- monoclinic Cu2GeS3, (010) slab, 17.0 Å film: r2SCAN+D3(BJ)-ATM calculated Eg^dir 0.698 eV; vs experimental value: bulk Cu2GeS3 (Cc): band gap 1.65 eV (powder, 295 K, quantum-efficiency edge)
- Zn4ZrSb2As2 in P4/mmm: GGA-PBE average DOS within approximately ±0.4 eV of the Fermi level 0.270 states/eV per atom
- Al2As3In3P2 in R3m, no. 160: GGA-PBEsol atomic volume 24.9 Å3/atom
- HfO4Sn in P21/m, no. 11: GGA-PBE calculated Eg 2.66 eV
- LiO2Ti, (001) film, about 8 Å thick, with In for the outermost Ti: WC calculated Eg 0.00 eV
- AlAs2B in R3m, no. 160, (11-20) slab, 9.2 Å film: PBE0@PBE ionization potential 5.61 eV
- AlB2-type B2Mo, (11-20) slab, 13.6 Å film: LDA average DOS within approximately ±0.2 eV of the Fermi level 0.536 states/eV per atom
- AlGa4N3P2 in Cm, no. 8: GGA-PBEsol average DOS within approximately ±0.4 eV of the Fermi level 0.059 states/eV per atom